DFT results

With TPSS, we obtain for RuIr₂Co intermetallic [C2/m] a net magnetic moment of 0.35 μB/atom.
Calculations on the lutetium manganese germanide Lu₄MnGe₈ [Pmm2] with PBE yield a net magnetic moment of 0.19 μB/atom.
Calculations on barium iron tantalate [P4/mmm] with PBEsol (remark: not the ground state) yield a net magnetic moment of 0.42 μB/atom.
Calculations on trirutile Ta₂VO₆ with PBE yield a net magnetic moment of 0.33 μB/atom.
Calculations on iron phosphorus trisulfide [C2/m] (ε_biax = -2.4% in the (001) plane) with r²SCAN (remark: not the ground state) yield a net magnetic moment of 0.00 μB/atom.
With BLYP, we obtain for PdNi₃ intermetallic [Pmmm] a net magnetic moment of 0.54 μB/atom. In experiments on Ni0.75Pd0.25 (alloy, Fm-3m), the saturation moment per atom is 0.59 μB.
Calculations on the cadmium nickel chloride CdNiCl₄ [C2/m] (ε_[010] = -2.4%, uniaxial) with r2SCAN+rVV10 yield a net magnetic moment of 0.33 μB/atom.
Calculations on the niobium vanadium oxide Nb₃VO₈ [Cmmm] with HSE06 yield a net magnetic moment of 0.33 μB/atom.
Calculations on the strontium zinc manganese fluoride Sr₂Zn₂MnF₁₂ [P-1] with PBE+U yield a net magnetic moment of 0.18 μB/atom.
Calculations on NaCrF3 [Cmcm] with PBE yield a net magnetic moment of 0.80 μB/atom.
Calculations on L10 NiPd [P4/mmm] with LAK yield a net magnetic moment of 0.64 μB/atom.
Calculations on the cobalt nickel silicide CoNiSi₂ [Pmm2] with PBE yield a net magnetic moment of 0.08 μB/atom.